Cs7Fe4F15 (P21/c): calculated and measured properties

Volume
- calculated, r2SCAN+U: 19.77 Å³/atom
- lab: 19.86 Å³/atom (diffraction)